Computed values

formula & space group & case & expt. & theory & remark & V/N [A^3/atom] \\
\hline
Ba1 O6 Pb1 Zr2 & Amm2 & at 6 GPa & - & DFT (PBEsol) & - & 14.0 \\
Al2 As3 In2 Sb1 & Pm & - & - & DFT (PBEsol) & - & 26.9 \\
Al1 P1 S4 & I222 & - & Al1 P1 S4 (P222): volume = 23.99 Å³/atom (diffraction) & MACE-MPA-0+D3(BJ) (machine-learned potential) & doubtful: it relaxed to a cell whose proportions differ from the given one's by over 8% & 24.1 \\
Bi1 F9 Sc2 & Cmmm & - & - & DFT (PBEsol) & - & 18.5 \\
rock-salt TiC & Fm-3m & at 4 GPa & TiC (Fm-3m) at ambient pressure: volume = 10.13 Å³/atom (diffraction) & GFN1-xTB (tight binding) & - & 9.7 \\
2H-Ge & - & under uniaxial strain of +1% in the [11$\bar{2}$0] direction & unstrained Ge (Fd-3m): volume = 22.63 Å³/atom (diffraction) & revPBE & - & 24.8 \\
O8 Si1 Sn3 & Pmmm & (010)-plane biaxial strain: -2% & - & PET-OMat-S (machine-learned potential) & - & 11.1 \\
C1 Cr1 P1 & R$\bar{3}$m & at 1 GPa & - & vdW-DF-C09 & - & 10.6 \\
Co2 Mg1 O3 & P3m1 & - & - & rigid-ion Morse (force field) & not the ground state & 12.1 \\
Ge1 Sc2 Se1 Te3 & Imm2 & at 1 GPa & - & DFT (PBE) & - & 27.7 \\
Bi1 Co2 Ho5 & I4/mcm & - & - & DFT (PBE) & - & 24.7 \\
InGaAlP3 & Cm & -0.75% biaxial strain in the (100) plane & - & GFN1-xTB (tight binding) & - & 22.9 \\